Simulation summary

hybrid DFT (HSE06) predicts that cubic cesium tin triiodide has a computed energy gap of 0.49 eV.
DFT (r2SCAN) predicts that V3N2 in #167 has a shear modulus of elasticity of 136.9 GPa and a modulus of elasticity of 356 GPa.
DFT (r2SCAN) predicts that TiWB2 in #38 has a magnetization M of 0.00 μB/atom.
r²SCAN+rVV10 predicts that LaTh2PS4 in #14 has a mass density of 6.69 g/cm³ and a cohesive energy (E_coh) of 6.34 eV per atom.
r²SCAN+U gives ferrous titanate in #9 (remark: the magnetic order is undecided) a maximum local moment m_max of 3.50 μB, a magnetization of 0.00 T and an energy gain of the FM state over the most stable alternative spin configuration of 0.0 meV per magnetic atom. Experiment gives FeTiO3 (ilmenite, R-3) an ordered moment of 4 μB (for Fe).
an optimally tuned hybrid predicts that vanadium(V) oxide in #12 has a computed energy gap of 3.88 eV. In experiments on V2O5 (Pmmn), the band gap is 2.34 eV.
r²SCAN linear response predicts that TiVSb in P4/nmm (transition: Néel) has a Curie-Weiss temperature from linear response of -1521 K.
DFT (r2SCAN) gives Ac2MgS4 in Fddd a mean atomic volume of 30.1 Å3/atom.
DFT (PBE) gives NaAg2TaO4 in #15 a mean atomic volume of 14.9 Å3/atom.
r²SCAN+U+rVV10 gives K2CrF4 in P21/c a mean atomic volume of 16.2 Å3/atom.
r²SCAN+rVV10 gives Hg2Au3Sc3S8 in R-3m a computed energy gap of 0.19 eV.
r²SCAN+U gives LiFe5O8 in F-43m a formation energy of -1.74 eV per atom.
DFT (r2SCAN) gives Sr2HfGeO6 in #87 a mass density of 7.05 g/cm³, a decomposition energy (negative if stable) of 7 meV/atom and a cohesive energy (E_coh) of 6.17 eV per atom.
PBEsol+DMFT at 600 K with U = 5.2 eV predicts that Ba2FeRuO6 in #225 (u: 5.2, double counting: following, kelvin: 600) has a magnetic-ion contribution to the states at the poorer edge of the DMFT gap (0 if there is no gap or a wide band sets it) of 4 %.
r²SCAN+U gives MnVO3 in Pna21 a formation energy of -2.29 eV per atom.
PBE, unrelaxed predicts that CrVBr4 in #15 has a mean altermagnetic band splitting calculated with PBE of 0.029 eV, a largest altermagnetic band splitting calculated with PBE of 0.15 eV and a maximum local magnetic moment (PBE) of 3.50 μB.
DFT (PBE) gives MgHfCo4 in #216 a mean atomic volume of 13.3 Å3/atom.
DFT (r2SCAN) gives LiPdF3 in #161 a magnetization M of 0.00 μB/atom.
DFT (r2SCAN) predicts that SnSiO4 in I41/amd has a mean atomic volume of 10.6 Å3/atom.
DFT (PBEsol) predicts that Pb2TiVO6 in #107 has a maximum local moment m_max of 0.60 μB, a magnetization of 0.00 T and an energy gain of the FM state over the most stable alternative spin configuration of -33 meV per magnetic atom.
DFT (r2SCAN) predicts that NeVOF2 in #99 has a formation energy of -2.36 eV per atom.
r²SCAN+U+rVV10 predicts that MnMoBr6 in R3 has a mass density of 4.69 g/cm³, a decomposition energy (negative if stable) of 35 meV/atom and a density of states at the Fermi level of 0.77 per eV per atom.
hybrid DFT (HSE06) gives NaLiTiO3 in #5 a magnetization M of 0.00 μB/atom.
DFT (PBE) gives CaPb2TeO6 in P21/c a mean atomic volume of 14.9 Å3/atom.
DFT (r2SCAN) predicts that gadolinium oxyfluoride in #189 has a formation energy of -3.95 eV per atom. Experiment gives GdOF (R-3m) a formation enthalpy of -1201 kJ/mol, or -4.148 eV/atom (powder, 298 K, oxide melt drop solution calorimetry).
DFT (r2SCAN) gives Ti4CrMn6Fe in #164 a magnetization M of 0.87 μB/atom.
DFT (r2SCAN) gives Rb3Mo2I9 in #160 a maximum local moment m_max of 2.24 μB and a magnetization of 0.00 T.
a study of an altermagnet's splitting in HSE06 (with r²SCAN's k-mesh correction) gives Mg4Ni2PtO8 in #139 (remark: from a coarse k-mesh) an average altermagnetic spin splitting (HSE06) of 0.083 eV.
r²SCAN+rVV10 predicts that Rb2NiCl6 in #164 has a formation energy of -1.45 eV per atom.
r²SCAN+U predicts that Cs7Co2O6(O2)2 in Fmmm has a magnetization M of 0.58 μB/atom.
DFT (r2SCAN) predicts that KAsO3 in I4132 has a mean atomic volume of 12.2 Å3/atom. When KAsO3 (P21/c) is measured, the volume is 17.39 Å³/atom (300 K, diffraction).
DFT (r2SCAN) gives FeN in P63mc a magnetization M of 0.00 μB/atom.